DFT results

According to RPBE, MoSi2-type Hf2Cu (I4/mmm) has a volume of 19.4 Å3/atom. Measurements on it find a volume of 18.64 Å³/atom (diffraction).

At the PBE0 level, BaFeF₄ (Cmc2₁) shows a calculated bandgap energy of 4.71 eV.

At the PBE0 level, K₂AgVS₄ (Fddd) shows a volume of 27.0 Å3/atom. Experiment gives K2AgVS4 (Fddd) a volume of 26.18 Å³/atom (diffraction).

At the RPBE level, defect chalcopyrite ZnGa₂Se₄ shows a formation enthalpy of -0.61 eV per atom.